Computed values

r²SCAN+rVV10 run on Ca3Sr2Sb4 (P2_1/c, monoclinic) finished: ratio of bulk to shear moduli (K/G) = 1.67, longitudinal wave velocity = 3.99 km/s, transverse sound velocity = 2.31 km/s, average sound velocity = 2.56 km/s, Debye temperature = 241 K, lower limit of lattice thermal conductivity = 0.48 W m-1 K-1
DFT-r2SCAN run on Sn2In5Ca4 (P2/m, monoclinic) finished: avg. Bader charge (Ca) = 1.30 e, avg. Bader charge (In) = -0.68 e, avg. Bader charge (Sn) = -0.89 e
r²SCAN+rVV10 run on MnGe6Se8 (R-3) finished: second-order elastic constant C15 = 1.2 GPa
DFT-r2SCAN run on PtNi4V (P2_1/m, monoclinic) finished: mean Bader basin volume V_Bader of V = 9.0 Å^3, mean Bader basin volume V_Bader of Ni = 11.0 Å^3, mean Bader basin volume V_Bader of Pt = 17.0 Å^3
DFT-r2SCAN run on Th2Ni17-type Zn17Y2 finished: volume per atom = 15.4 Å³ per atom; vs experiment: Zn17Y2 (R-3m): volume 16.07 Å³/atom (diffraction)
r²SCAN+U run on NaFe3Al6Si6O30B3F (R3m, rhombohedral) finished: effective mass of holes in the c direction = 27 mₑ
DFT-r2SCAN run on Ir2NiGe3 (R-3c, rhombohedral) finished: nickel 3d density of states at the Fermi energy per eV per nickel atom = 0.39, iridium 5d density of states at the Fermi energy per eV per iridium atom = 0.40, germanium 4s density of states at the Fermi energy per eV per germanium atom = 0.044, germanium 4p density of states at the Fermi energy per eV per germanium atom = 0.29
DFT-r2SCAN run on AlNiSc2 (P4/mmm, tetragonal) finished: unscreened Drude plasma frequency ħω_p = 3.86 eV, smallest principal value of unscreened ħω_p = 2.62 eV, lowest plasmon energy = 13.82 eV, solar absorptance α_s (opaque) = 45 %, daylight transmission at 10 nm thickness = 28 %, spectral width of the indefinite-permittivity range = 0.00 eV
r²SCAN+rVV10 run on TcBr3 (P6_3/mcm, hexagonal) finished: abs(C_Q) for Br = 217 MHz, maximum bromine nuclear quadrupole resonance (NQR) frequency = 109 MHz
r²SCAN+rVV10 run on NaZn(OH)3·3H2O (P-1) finished: EFG tensor eigenvalue V_zz for Na = -0.35 ×10²¹ V/m², EFG asymmetry parameter η at the Na site = 0.82, abs(C_Q) for Na = 0.868 MHz, maximum sodium nuclear quadrupole resonance (NQR) frequency = 0.480 MHz, EFG tensor eigenvalue V_zz for Zn = -2.41 ×10²¹ V/m², EFG asymmetry parameter η at the Zn site = 0.55
DFT-r2SCAN run on ZnAuF6 (R-3) finished: highest spin moment in any atom-centred sphere = 0.41 Bohr magnetons
DFT-HSE06 run on ordered Cs1.5Rb0.5RuO4 (P-3m1, trigonal) finished: calculated E_g = 2.67 eV
DFT-r2SCAN run on CuNi3Ca2Si4 (P-4m2, tetragonal) finished: spectral width of the indefinite-permittivity range = 0.00 eV, average interband ε₂ between 800 and 2500 nm = 34
DFT-HSE06 run on PtNiSr3O6 (R-3c, rhombohedral) finished: calculated E_g = 4.19 eV
r²SCAN shifted to the HSE06 gap run on CuLaCaSeS2 (Cmcm, orthorhombic) finished: calculated offset of the absorption onset above the band gap = 0.45 eV, absorption threshold for vertical transitions at α = 10 μm⁻¹ = 3.61 eV, direct contribution to the absorption coefficient at 589 nm = 0.00 per μm, maximum theoretical PV efficiency for a 0.5-micrometer-thick absorber (direct absorption only) = 9.0 %
r²SCAN+rVV10 run on IrSr6N (C2/m, monoclinic) finished: formation energy per atom = -0.28 eV atom⁻¹
r²SCAN+rVV10 run on ordered PuOBr0.5Cl0.5 (P4mm, tetragonal) finished: formation energy per atom = -3.05 eV atom⁻¹
DFT-r2SCAN run on BiPd6Sc12 (Im-3, cubic) finished: EFG tensor eigenvalue V_zz for Sc = -2.00 ×10²¹ V/m², EFG asymmetry parameter η at the Sc site = 0.66, abs(C_Q) for Sc = 10.6 MHz, maximum scandium nuclear quadrupole resonance (NQR) frequency = 2.17 MHz, EFG tensor eigenvalue V_zz for Pd = -18.9 ×10²¹ V/m², EFG asymmetry parameter η at the Pd site = 0.83
DFT-r2SCAN run on ZnPt14Mo (P4/mmm, tetragonal) finished: ρ × λ (worst axis) = 13.9 ×10⁻¹⁶ Ω m²
DFT-r2SCAN run on Ir2Y2La3 (C2/m, monoclinic) finished: avg. Bader charge (La) = 0.92 e, avg. Bader charge (Y) = 1.16 e, avg. Bader charge (Ir) = -2.53 e
DFT-r2SCAN run on Y2VO8P (I-4m2, tetragonal) finished: m_h* (ab plane) = 4.1 mₑ, effective mass of holes in the c direction = 9.1 mₑ
DFT-r2SCAN run on EuPdI4O12 (P1, triclinic) finished: magnetic moment = 0.39 μ_B/atom
DFT-r2SCAN run on Mo2MgSi2 (P4/mbm, tetragonal) finished: mean Bader basin volume V_Bader of Mg = 5.1 Å^3, mean Bader basin volume V_Bader of Mo = 17.9 Å^3, mean Bader basin volume V_Bader of Si = 15.8 Å^3
DFT-r2SCAN run on ordered Ba0.5Ca0.5ZnGa (P-3m1, trigonal) finished: real part of the dielectric constant at a wavelength of 633 nm = -0.30, imaginary part of the dielectric function at 633 nm = 19